crystal, symmetry, case, functional, remark, result, lab value
cubic AgCu3TiS4, P-43m, -, DD-r2SCANH with spin-orbit coupling, -, minimum direct energy gap less the fundamental gap with the dielectric-dependent hybrid DD-r²SCANH 0.11 eV, -
tetragonal SnIF, P4/nmm, -, r²SCAN, -, ΔH_f -1.4 eV atom⁻¹, -
rhombohedral Fe6PtAl, R-3m, -, r²SCAN, -, net magnetic moment μ 2.1 Bohr magnetons per atom, -
rhombohedral NiRuF6, R-3, -, GGA-PBE, -, ΔH_f -1.7 eV atom⁻¹, -
triclinic Re3S3ICl2, P-1, -, GGA-PBE, -, net magnetic moment μ 0.0 Bohr magnetons per atom, -
Li2YScMg2Si3, Pm, -, GGA-PBE, -, calculated energy gap 0.0 eV, -
witherite (BaCO3), Pnma, -, r2SCAN+rVV10, -, net magnetic moment μ 0.0 Bohr magnetons per atom, -
orthorhombic NaBa2InS4, Ama2, -, HSE, -, calculated E_g^dir 3.53 eV, -
β-TeI, -, -, HSE, -, calculated energy gap 1.4 eV, "band gap 0.78 eV (β, single crystal, thermal gap from conductivity, electrical conductivity vs temperature)"
tetragonal Li2YInO4, I-4m2, -, r²SCAN, -, optical dielectric constant calculated with r2SCAN 3.79, -
K4Tc2NCl9, P4/mmm, -, r2SCAN+rVV10, -, site magnetic moment (max.) 0.72 μB; magnetisation μ_0M 0.00 T; energy of the lowest non-ferromagnetic order relative to the ferromagnetic state -58 meV per magnetic atom, -
LiAuSb, F-43m, -, r²SCAN, -, ΔH_f -0.5 eV atom⁻¹, -
monoclinic HgCl, P2_1/c, start: r²SCAN, GW (G0W0 from r2SCAN), -, calculated energy gap 4.2 eV, HgCl (I4/mmm): band gap 3.5 eV
monoclinic NO3Cl, P2_1, -, r2SCAN+D4, -, net magnetic moment μ 0.0 Bohr magnetons per atom, -
monoclinic Li3Ni4CoO8, C2/m, -, r²SCAN, -, mean atomic volume 8 Å3/atom, -
cubic Pt6Cu2B, Fm-3m, -, GGA-PBE, -, mean atomic volume 14 Å3/atom, -
orthorhombic Ca2MgC6, Cmce, -, r²SCAN, -, mean atomic volume 15 Å3/atom, -
monoclinic Ni9O10, C2/m, -, r2SCAN+U, -, D_calc 6.39 g/cm3, -
rhombohedral Lu2YFe3Al3, R-3m, -, GGA-PBEsol, the magnetic order is undecided, site magnetic moment (max.) 1.68 μB; magnetisation μ_0M 0.00 T; Fermi-level spin polarization magnitude 0.0 %; energy of the lowest non-ferromagnetic order relative to the ferromagnetic state -4 meV per magnetic atom, -
Ba2GaNbO6, Fm-3m, -, G0W0 from r2SCAN, -, minimum direct band gap E_g (G0W0 on r2SCAN) 5.12 eV; smallest vertical gap minus band gap by single-shot GW on r2SCAN orbitals 0.03 eV, -
HfTiS2, P-6m2, -, r²SCAN, -, D_calc 7.52 g/cm3; ΔE vs. competing phases 4 meV per atom; E_coh 5.90 eV atom⁻¹; density of states at the Fermi level 0.10 per eV per atom, -
tetragonal Ca2CuO2F2, I4/mmm, -, r²SCAN, -, mean atomic volume 12 Å3/atom, -
monoclinic LiV3O6, Cm, -, r²SCAN, -, D_calc 4.36 g/cm3; ΔE vs. competing phases 12 meV per atom; E_coh 5.89 eV atom⁻¹, -
BiMnTaO6, P312, pH: 0, "derived from a Pourbaix diagram (r2SCAN, with tabulated energies of ions and oxides)", -, maximum aqueous decomposition free energy per manganese atom between 1.23 and 1.8 V at pH 0 0.97 eV, -
hexagonal Be2TcN3, P6_3/mmc, -, "PBEsol, quasi-harmonic to first order", -, PBEsol linear thermal expansion coefficient along the c axis at 300 K 3.6 ppm/K, -
tetragonal Ba2TiSnO6, P4/mmm, -, GGA-PBE, -, mean atomic volume 14 Å3/atom, -
monoclinic TaON, P2_1/m, compare: structure, RPBE against the same structure, -, DFT-RPBE total energy minus that of the lower structure reported for this attempt 64 meV per atom, -
TlTaXeCl6, F-43m, -, r2SCAN+rVV10, -, net magnetic moment μ 0.0 Bohr magnetons per atom, -
tetragonal Ho5In3, I4/mcm, -, r²SCAN, 4f moments left out, net magnetic moment μ 0.0 Bohr magnetons per atom, -
cubic Ra2YBiO6, Fm-3m, -, HSE, -, calculated energy gap 3.6 eV, -
tetragonal Gd2Ru5Ga9, I4/mmm, -, r²SCAN, -, site magnetic moment (max.) 7.07 μB; magnetisation μ_0M 0.00 T; Fermi-level spin polarization magnitude 0.0 %; energy of the lowest non-ferromagnetic order relative to the ferromagnetic state -10 meV per magnetic atom, -
monoclinic (H3O)AlF4, C2/m, -, DD-r2SCANH, -, minimum direct energy gap less the fundamental gap with the dielectric-dependent hybrid DD-r²SCANH 0.02 eV, -